linear response in r2SCAN predicts that TiCuP in Pnma has an electron-phonon coupling λ of 0.14.
r²SCAN predicts that TaV4C5 in I4/m has a formation energy of -0.5 eV/atom.
r²SCAN gives Pb2(BF4)F3 in P31m a density of 6.14 g/cm³, an energy above competing phases of 83 meV/atom and a cohesive energy of 4.52 eV/atom.
r²SCAN predicts that CaRh2Be2 in I4/mmm has a net magnetic moment of 0.0 μB/atom.
r²SCAN gives NaSc(SO4)2 in C2/m a strongest infrared line between 770 and 1250 cm⁻¹ of 1013 cm⁻¹, a share of the strongest infrared line between 770 and 1250 cm⁻¹ in the strength of all of 27 %, a strength of the strongest infrared line between 770 and 1250 cm⁻¹ of 2621 km/mol per formula unit and a strength per volume of all the infrared lines between 770 and 1250 cm⁻¹ of 43.18 km/mol per Å³.
r²SCAN predicts that Pd3Cu2Zn in P-3m1 has a resistivity at 300 K of a square wire 8 nm wide in r2SCAN of 9.8 μΩ cm.
isotropic Eliashberg theory in PBEsol gives SrPtAs in I4_1md a superconducting temperature by isotropic Eliashberg theory of 0.5 K. Measurements on SrPtAs (P63/mmc) find a superconducting temperature of 2.4 K (by magnetisation, on a polycrystal).
r2SCAN+U+rVV10 predicts that Cr2O3 in R-3c has a density-of-states mass of the electrons of 9.27 mₑ, an electrons' least distance to the next band, among the states near their edge of 0.10 eV, an electron mass in the lightest direction of 2.80 mₑ, an electron mass in the heaviest direction of 3.12 mₑ, an electrons' distance to the next band at their edge of 0.47 eV and a density-of-states mass of the holes of 18.01 mₑ.
r2SCAN+D4 gives hexagonal GSST (Ge2Sb2TeSe4) a computed least direct gap of 0.67 eV.
r²SCAN predicts that Li2SnSb2 in I-42d has a formation energy of -0.4 eV/atom.
r2SCAN+rVV10 gives PbCl2 in Fm-3m a lowest optical vibration of 78 cm⁻¹ and a highest vibration at Γ, with the longitudinal shift of 197 cm⁻¹.
r2SCAN+U predicts that Li2CrO3 in I4/mmm has a formation energy of -2.0 eV/atom.
Boltzmann equation in PET-MAD (on a structure that the potential relaxed and DFT didn't) gives ordered Ga0.5Al0.5N in P3m1 (temperature: 300) a mean lattice thermal conductivity at 300 K by the Boltzmann equation in a learned potential of 110.7 W/(m K), a lattice thermal conductivity in its best direction at 300 K by the Boltzmann equation in a learned potential of 135.6 W/(m K), a lattice thermal conductivity in its worst direction at 300 K by the Boltzmann equation in a learned potential of 60.9 W/(m K), a ratio of the best direction's lattice thermal conductivity to the worst's at 300 K by the Boltzmann equation in a learned potential of 2.23, a mean lattice thermal conductivity with one isotope of each element at 300 K by the Boltzmann equation in a learned potential of 121.3 W/(m K) and a mean width of the phonons, as a share of their frequency, at 300 K by the Boltzmann equation in a learned potential of 0.2 %.
r²SCAN gives defect chalcopyrite CdGa2S4 a net magnetic moment of 0.0 μB/atom.
r2SCAN+rVV10 predicts that Bi2Ge2TeSe4 in P-3m1 has a computed band gap of 0.8 eV.
r²SCAN predicts that WC-type MoN in P-6m2 has a volume of 10 Å³/atom. As measured, MoN (P63mc) has a volume of 10.01 Å³/atom (diffraction).